At the AM05 level, the Sn (100) surface in Imma, No. 74 (film thickness 5.8 Å) shows a vacuum work function of 3.93 eV. In the lab, Sn (I41/amd) shows a work function of 4.4 eV ((100) face).
At the PBE level, a sheet of ordered HfSe0.25S1.75 (remark: doubtful: it includes the strain energy of another functional's geometry) shows an alloy formation energy referenced to the corresponding HfSe2 and HfS2 sheets of 0.068 meV/atom.
According to PBE, the GaNi2As (100) surface in Pmn2_1, No. 31 (film thickness 3.4 Å) has an electronic density of states near the Fermi level (within about 0.2 eV) of 0.790 states/eV per atom.
At the LDA level, the PdPtSi2 (010) surface in Pmc2_1, No. 26 (film thickness 11.9 Å) shows a vacuum work function of 5.01 eV.
At the r2SCAN+rVV10 level, Zn2HgCdSe4 in Pm, No. 6 (remark: doubtful: it includes the strain energy of another functional's geometry) shows a mixing enthalpy with respect to R3m CdZnSe2 and R3m HgZnSe2 of 0.146 meV/atom.
According to PBE, Ru substituting for Fe in C15 LuFe2 in Fd-3m (1 in 16) has an electronic density of states near the Fermi level (within about 0.4 eV) of 0.927 states/eV per atom, a spin polarization P close to the Fermi level of -10.56 %, a net spin magnetisation per cell of 24.05 Bohr magnetons and a maximum local spin moment of 1.908 Bohr magnetons.
At the PBEsol+D3 level, a neutral Te antisite on the Se site (site 5 of 5) in Cd6Se5Te in P3m1, No. 156 (36-atom supercell, referenced to the pure elements) (remark: doubtful: it includes the strain energy of another functional's geometry) shows a formation energy of 0.41 eV.
At the HSE06@PBE level, GaAlPSb in R3m shows a calculated minimum direct energy gap of 1.037 eV.
According to r²SCAN, a neutral Mg vacancy in Cr2MgO4 in Fd-3m, No. 227 (28-site supercell) (remark: not the ground state) has a net spin magnetisation per cell of 22 Bohr magnetons and a maximum local spin moment of 2.771 Bohr magnetons.
At the PBE level, the Pb3Si5 (11-20) surface in R3m, No. 160 (film thickness 4.3 Å) shows an ionisation energy of 4.35 eV.
According to r²SCAN, the Ga6TaY (100) surface in I4mm, No. 107 (film thickness 10.0 Å) has an electronic density of states near the Fermi level (within about 0.2 eV) of 0.388 states/eV per atom.
According to rVV10, a substitutional Sn impurity at the Sb site (site 1 of 2) in PbSb4Te7 in P-3m1, No. 164 (25% Sn-doped) has a lattice constant a of 4.414 Å, a unit-cell parameter c of 24.26 Å, an average distance from the impurity site to the 6 nearest atoms of 3.171 Å and a change in average atomic volume of -0.687 %.
According to r²SCAN, the ordered Si0.5Ge0.5O2 (110) surface in I4_1md, No. 109 (film thickness 4.3 Å) has an ionisation energy of 9.10 eV.
According to PBEsol, the orthorhombic NiGe (100) surface (film thickness 10.8 Å) has an electronic density of states near the Fermi level (within about 0.2 eV) of 0.463 states/eV per atom.
At the PBE level, Rb2CdICl3 in Immm shows an electron effective mass of 0.48 m_e.
At the PBE+D3(BJ) level, the zinc-blende AlP (110) surface (film thickness 7.8 Å) shows an E_vac − E_CBM of 4.22 eV.
According to PBE, ordered W0.75Mo0.25Si2 in Immm, No. 71 has a lattice constant a of 4.563 Å, a b-axis length of 7.869 Å and a unit-cell parameter c of 9.127 Å.
According to PBEsol+U, the neutral H interstitial in NiO in R-3m, No. 166 (28-site supercell) has a net spin magnetisation per cell of 1 Bohr magnetons and a maximum local spin moment of 1.675 Bohr magnetons.
At the PW91 level, the w-BN (10-10) surface (film thickness 11.0 Å) shows an ionisation energy of 6.50 eV.
At the RPBE+D3 level, the 2H-GaP (11-20) surface (film thickness 5.7 Å) shows an E_vac − E_CBM of 4.35 eV. As measured, GaP (F-43m) has an electron affinity of 3.61 eV.
According to r2SCAN+D3(BJ)-ATM+SOC, a neutral P antisite on the Hf site in TiP-type HfP in P6_3/mmc, No. 194 (32-site supercell) has an electronic density of states near the Fermi level (within about 0.4 eV) of 0.275 states/eV per atom.
According to MACE-MPA-0 (machine-learned potential), a substitutional Pt impurity at the Ni site (site 2 of 2) in Ni3CoSi8 in Pmmm, No. 47 (1/6 substitution) has a substitution energy E_sub of 0.07 eV.
At the PBE+U level, Fe3CoF8 in Cmmm shows a maximum local spin moment of 3.640 Bohr magnetons.
At the PET-OMat-S (machine-learned potential) level, SnPb4Se5 in I4/mmm, No. 139 (remark: without LO-TO splitting) shows a top zone-centre optical mode of 138 cm⁻¹. Experiment gives Pb0.8Sn0.2Se (alloy, Fm-3m) a highest zone-centre phonon of 49 cm⁻¹ (film, 300 K, infrared reflectance).
At the PBE+D3(BJ) level, a sheet of SnGeSe3S shows an ionisation energy of 6.02 eV.
At the HSEsol level, CuLuNI in P3m1, No. 156 shows a calculated band gap of 2.25 eV.
According to r²SCAN, the B1 MgSe (001) surface (film thickness 13.6 Å) has a calculated minimum direct energy gap of 2.852 eV. Measurements on bulk MgSe (zinc blende, F-43m) find a band gap of 4.05 eV (300 K).
According to LDA, ordered Ga0.5Al0.5N in P3m1, No. 156 has a lattice constant a of 3.124 Å, a unit-cell parameter c of 5.061 Å, a theoretical density of 4.842 g/cm3, a nearest-neighbor distance averaged over all atoms of 1.896 Å and a separation of the closest pair of atoms of 1.887 Å.
According to PW91, a neutral Hf antisite on the Ba site in cubic HfBaS3 (40-atom supercell, referenced to the pure elements) (remark: doubtful: it includes the strain energy of another functional's geometry) has a formation energy of 7.10 eV.
According to PBEsol, the Cu5Ni (010) surface in C2/m, No. 12 (film thickness 3.8 Å) has an electronic density of states near the Fermi level (within about 0.2 eV) of 0.575 states/eV per atom.
According to PBE0@PBE, alpha-PbO in P4/nmm has a calculated minimum direct energy gap of 3.913 eV. When it is measured, the smallest direct gap is 2.84 eV (300 K, optical absorption).
At the PBE level, a neutral In vacancy (site 3 of 4) in AlIn4PAs4 in Cm, No. 8 (30-site supercell) shows an average outward displacement of the defect's nearest neighbors of -0.199 Å and a largest displacement magnitude among host-lattice atoms of 0.403 Å.